Task: estimate the PBE result for PbSnSeTe (P3m1) (on the lattice of PbHgSeTe).
Answer: theoretical minimum direct energy gap 0.955 eV

Task: estimate the HSE06@PBE result for Mg3BeO4 (P3m1).
Answer: theoretical minimum direct energy gap 5.677 eV

Task: estimate the PBEsol result for TaLi2SbO6 (R3) ((11-20) biaxial strain, ε = +2.4%).
Answer: theoretical minimum direct energy gap 3.261 eV

Task: estimate the HSE06@PBE result for Sn4S5Se3 (Cm) ((001) biaxial strain, ε = -0.8%).
Answer: theoretical minimum direct energy gap 1.214 eV
As measured, unstrained SnS1.25Se0.75 (alloy, P-3m1) has an optical gap of 1.71 eV (300 K, piezoreflectance).